Formula	Symmetry	Theory	Remark	Result	observed
spinel Co₃O₄	-	revTPSS	-	formation energy per atom -1.1 eV/atom	formation enthalpy -892 kJ/mol (298 K, thermochemical tables)
Ruddlesden-Popper Sr₂TiO₄	-	DFT-HSE06	-	lattice parameter along the a axis 3.882 Å; cell parameter along the c axis 12.550 Å	a = 3.88, c = 12.6 Å (K2NiF4 type, X-ray diffraction)
RuGa₂	#70	DFT-HSE06	-	formation energy per atom -0.6 eV/atom	formation enthalpy -123 kJ/mol (give or take 0.017, by direct synthesis calorimetry)
trigonal Se	-	B3LYP	it relaxed far from the starting structure	calculated energy gap 3.0 eV	band gap 1.74 eV (hexagonal, 300 K, direct)
Hf5Sn3	P63/mcm	r2SCAN+rVV10, corrected for spin-orbit coupling	-	formation energy per atom -0.5 eV/atom	-
TlBiTe₂	#166	r2SCAN+rVV10	-	volume 35 Å^3/atom	-
face-centered cubic Rh	-	r2SCANh	-	elastic stiffness coefficient c33 473 GPa; elastic stiffness coefficient c44 208 GPa; elastic stiffness coefficient c66 208 GPa	C44 184 GPa (fcc, 300 K)
Fe₂B₂O₅	#2	DFT (LDA)	-	lattice parameter along the a axis 3.003 Å; b 6.399 Å; cell parameter along the c axis 8.715 Å; interaxial angle alpha 102.37 °; unit-cell angle β 88.17 °; γ 94.53 °	a = 3.239, b = 6.168, c = 9.387 Å (single crystal, single-crystal X-ray diffraction, on the paper's own axes)
antifluorite K₂O	#225	BEEF-vdW	-	lattice parameter along the a axis 6.551 Å	a = 6.436 Å (anti-fluorite, 298 K)
columbite NiNb₂O₆	-	DFT-PBE	in its own antiferromagnetic order	magnetic moment per atom 0.0 μB per atom	-
Ti2AlC MAX phase	P63/mmc	DFT-r2SCAN	-	bulk modulus K 147 GPa	bulk modulus 139.6 GPa (polycrystal, 298 K, resonant ultrasound spectroscopy)
cubic TlI	-	LAK	-	volume 41 Å^3/atom	volume 36.99 Å³/atom (diffraction)
Ni₃Sn₄	#12	DFT-PBEsol	-	elastic stiffness coefficient c33 189 GPa; elastic stiffness coefficient c44 69.2 GPa; elastic stiffness coefficient c66 51.7 GPa	-
In2Te3	Imm2	rev-vdW-DF2	-	lattice parameter along the a axis 4.402 Å; b 13.202 Å; cell parameter along the c axis 6.230 Å	-
CaAl₄O₇	#15	B3LYP	-	lattice parameter along the a axis 12.902 Å; b 8.919 Å; cell parameter along the c axis 5.483 Å; unit-cell angle β 105.86 °	a = 12.894, b = 8.89, c = 5.449 Å (powder, X-ray diffraction, on the paper's own axes)
FeBr₂	#164	BLYP	it relaxed far from the starting structure	magnetic moment per atom 1.3 μB per atom	saturation moment per atom 1.416 μB (in a saturating field, 4.2 K, magnetization above the metamagnetic transition at 3.15 T)
hexagonal InGaO₃	-	AM05	-	calculated energy gap 1.6 eV	InGaO3 (β-Ga2O3 type, C2/m): band gap 3.3 eV (approximate)
VMoO5	P4/n	PBE+D3	D3 may have made this false	formation energy per atom -2.1 eV/atom	-
La2Ti2O7	P21	r2SCAN0	-	ε_s 53	static permittivity 47 (ceramic, at 7.8 GHz)
CaMn₂O₄	#57	DFT-HSE06	-	θ_D 609 K	-
Ru₂TiSi	#225	OFR2	-	volume 13 Å^3/atom	-
CdI2-type GeI2	P-3m1	r2SCAN+rVV10	-	formation energy per atom -0.3 eV/atom	formation enthalpy -77.83 kJ/mol (powder, 298 K, solution calorimetry)
orthorhombic SiP	#36	r2SCANh	-	volume 22 Å^3/atom	volume 20.64 Å³/atom (293 K, diffraction)
zinc-blende MnS	-	revPBE+D3	D3 may have made this false	site-resolved spin magnetic moment of Mn 3.69 μB	ordered moment 5 μB (β, for Mn, 4.7 K)
LiN₃	#12	optB86b-vdW	-	formation energy per atom -0.2 eV/atom	formation enthalpy 10.79 kJ/mol (thermochemical measurement)
SrO₂	#139	r2SCAN+D4	-	lattice parameter along the a axis 3.530 Å; cell parameter along the c axis 6.650 Å	a = 3.56, c = 6.56 Å (C11 type)
CdCl₂	#166	DFT-r2SCAN	-	volume 26 Å^3/atom	volume 24.94 Å³/atom (diffraction)
C54 TiSi₂	#70	B3LYP	-	lattice parameter along the a axis 4.849 Å; b 8.381 Å; cell parameter along the c axis 8.519 Å	a = 4.8, b = 8.268, c = 8.552 Å (diffraction, on the paper's own axes)
monoclinic CuF₂	-	B3LYP	-	calculated energy gap 4.5 eV	-
AlB2-type HfB₂	-	DFT (LDA)	-	lattice parameter along the a axis 3.103 Å; cell parameter along the c axis 3.421 Å	a = 3.142, c = 3.474 Å (C32, Hf-rich)
Pd2ZrSn	Fm-3m	DFT-r2SCAN	-	lattice parameter along the a axis 6.593 Å	a = 6.561 Å (cubic MnCu2Al-type full Heusler, 300 K, powder XRD)
skutterudite CeOs₄P₁₂	-	r2SCANh	-	site-resolved spin magnetic moment of Ce 0.82 μB	-